First-principles data

| Formula | Space group | Method | Remark | Atomic volume [Å3/atom] | experiment |
|---|---|---|---|---|---|
| Nb3Se5Cl7 | No. 11 | RPBE | it relaxed far from the starting structure | 38.8 | volume 24.81 Å³/atom (diffraction) |